According to r²SCAN, CaAg2Si2 (I4/mmm) (remark: metallic, and in good metals electrons carry most of the heat) has an electronic thermal conductivity by Wiedemann Franz at 300 K of 81 W/(m K), a bulk over shear modulus of 1.90, a longitudinal sound speed of 5.14 km/s, a transverse sound speed of 2.86 km/s, a mean sound speed of 3.18 km/s, a Debye temperature of 355 K and a minimum lattice thermal conductivity of 0.85 W/(m K).
At the r²SCAN level, LaRh3B2 (P6/mmm) (remark: metallic, and in good metals electrons carry most of the heat) shows an electronic thermal conductivity by Wiedemann Franz at 300 K of 23 W/(m K), a bulk over shear modulus of 2.18, a longitudinal sound speed of 5.97 km/s, a transverse sound speed of 3.19 km/s, a mean sound speed of 3.56 km/s, a Debye temperature of 444 K and a minimum lattice thermal conductivity of 1.2 W/(m K). In experiments on it, the Debye temperature is 518 K (hexagonal kagome-layered structure, calorimetric, heat capacity).
At the r²SCAN level, Al7AgLa2 (P4mm, no. 99) (remark: metallic, and in good metals electrons carry most of the heat) shows an electronic thermal conductivity by Wiedemann Franz at 300 K of 17 W/(m K), a bulk over shear modulus of 1.69, a longitudinal sound speed of 5.54 km/s, a transverse sound speed of 3.19 km/s, a mean sound speed of 3.54 km/s, a Debye temperature of 381 K and a minimum lattice thermal conductivity of 0.87 W/(m K).
At the r²SCAN level, ordered Zr0.25Ti0.75Ru (Pmmm, no. 47) (remark: metallic, and in good metals electrons carry most of the heat) shows an electronic thermal conductivity by Wiedemann Franz at 300 K of 120 W/(m K), a bulk over shear modulus of 2.02, a longitudinal sound speed of 6.41 km/s, a transverse sound speed of 3.50 km/s, a mean sound speed of 3.91 km/s, a Debye temperature of 470 K and a minimum lattice thermal conductivity of 1.2 W/(m K).
According to r²SCAN, Al9NiCa (P6_3/mmc, no. 194) (remark: metallic, and in good metals electrons carry most of the heat) has an electronic thermal conductivity by Wiedemann Franz at 300 K of 45 W/(m K), a bulk over shear modulus of 2.00, a longitudinal sound speed of 6.74 km/s, a transverse sound speed of 3.69 km/s, a mean sound speed of 4.12 km/s, a Debye temperature of 471 K and a minimum lattice thermal conductivity of 1.2 W/(m K).
According to r²SCAN, AlCuMg (Imma, no. 74) (remark: metallic, and in good metals electrons carry most of the heat) has an electronic thermal conductivity by Wiedemann Franz at 300 K of 120 W/(m K), a bulk over shear modulus of 1.46, a longitudinal sound speed of 6.54 km/s, a transverse sound speed of 3.91 km/s, a mean sound speed of 4.33 km/s, a Debye temperature of 516 K and a minimum lattice thermal conductivity of 1.3 W/(m K).
At the r²SCAN level, Rh2Si (Pnma, no. 62) (remark: metallic, and in good metals electrons carry most of the heat) shows an electronic thermal conductivity by Wiedemann Franz at 300 K of 14 W/(m K), a bulk over shear modulus of 3.01, a longitudinal sound speed of 5.95 km/s, a transverse sound speed of 2.85 km/s, a mean sound speed of 3.21 km/s, a Debye temperature of 405 K and a minimum lattice thermal conductivity of 1.2 W/(m K).
At the r²SCAN level, Cu4Hf3Si2 (P-62m, no. 189) (remark: metallic, and in good metals electrons carry most of the heat) shows an electronic thermal conductivity by Wiedemann Franz at 300 K of 14 W/(m K), a bulk over shear modulus of 1.79, a longitudinal sound speed of 5.18 km/s, a transverse sound speed of 2.93 km/s, a mean sound speed of 3.26 km/s, a Debye temperature of 394 K and a minimum lattice thermal conductivity of 1.0 W/(m K).
At the r²SCAN level, ZrYAs2 (R-3m, no. 166) (remark: metallic, and in good metals electrons carry most of the heat) shows an electronic thermal conductivity by Wiedemann Franz at 300 K of 27 W/(m K), a bulk over shear modulus of 1.60, a longitudinal sound speed of 5.53 km/s, a transverse sound speed of 3.23 km/s, a mean sound speed of 3.58 km/s, a Debye temperature of 379 K and a minimum lattice thermal conductivity of 0.84 W/(m K).
At the r²SCAN level, Nb4GeC2Sb (P-6m2, no. 187) (remark: metallic, and in good metals electrons carry most of the heat) shows an electronic thermal conductivity by Wiedemann Franz at 300 K of 20 W/(m K), a bulk over shear modulus of 2.27, a longitudinal sound speed of 6.11 km/s, a transverse sound speed of 3.22 km/s, a mean sound speed of 3.60 km/s, a Debye temperature of 433 K and a minimum lattice thermal conductivity of 1.1 W/(m K).
At the r²SCAN level, Co3Ta4 (P6/mmm, no. 191) (remark: metallic, and in good metals electrons carry most of the heat) shows an electronic thermal conductivity by Wiedemann Franz at 300 K of 20 W/(m K), a bulk over shear modulus of 1.90, a longitudinal sound speed of 5.01 km/s, a transverse sound speed of 2.79 km/s, a mean sound speed of 3.11 km/s, a Debye temperature of 378 K and a minimum lattice thermal conductivity of 0.99 W/(m K).
According to r²SCAN, BaAg4Al6 (P-6m2) (remark: metallic, and in good metals electrons carry most of the heat) has an electronic thermal conductivity by Wiedemann Franz at 300 K (PBEsol) of 42 W/(m K), a bulk over shear modulus of 2.09, a longitudinal sound speed of 4.72 km/s, a transverse sound speed of 2.55 km/s, a mean sound speed of 2.84 km/s, a Debye temperature of 315 K and a minimum lattice thermal conductivity of 0.76 W/(m K).